Computed values

Compound & Space group & Method & Volume [Å³/atom] & experiment \\
\hline
CrFeCo2B2 & Fmm2 & GGA-PBE & 8.9 & - \\
KYPt$_{2}$As$_{2}$ & P6$_{3}$/mmc & GGA-PBEsol & 22.8 & - \\
PtThTe & P4/nmm & r²SCAN & 26.5 & - \\
SrAl7P & I4mm & r²SCAN & 18.5 & - \\
AlTaO$_{4}$ & I4$_{1}$md & r²SCAN & 10.3 & AlTaO4 (C2/m): volume 11.73 Å³/atom (diffraction) \\
Tl$_{2}$ZnS$_{4}$ & P2$_{1}$/m & r2SCAN+rVV10 & 24.0 & - \\
KVO2F2 & P21/m & r2SCAN+rVV10 & 14.5 & - \\
Ba$_{3}$Ir$_{4}$Si$_{4}$ & I$\bar{4}$3m & GGA-PBEsol & 20.4 & - \\
SbNS$_{2}$Cl$_{6}$ & Immm & r2SCAN+rVV10 & 25.2 & volume 26.22 Å³/atom (diffraction) \\
CsRbS & P4/nmm & GGA-PBEsol & 37.0 & - \\
BaPtCl$_{6}$ & R$\bar{3}$ & r²SCAN & 27.9 & - \\
Ca$_{2}$ScNbO$_{6}$ & R3 & r²SCAN & 12.5 & - \\
BaZnO$_{2}$ & I$\bar{4}$2d & r²SCAN & 15.7 & BaZnO2 (P3121): volume 17.00 Å³/atom (diffraction) \\
Ba$_{7}$SrTi$_{8}$O$_{24}$ & R3m & r2SCAN+rVV10 & 12.7 & - \\
Sr(PF6)F & P-1 & r²SCAN & 13.0 & - \\
AgP6I & P-1 & r²SCAN & 26.7 & - \\